{"formula": "Cu2MnSiS4", "sg": "I-42m", "xc": "PBEsol+U", "maximum local spin moment [μB]": 4.509, "experiment": "Cu2MnSiS4 (Pmn21): ordered moment 4.1 μB (for Mn, 2 K, neutron powder diffraction)"}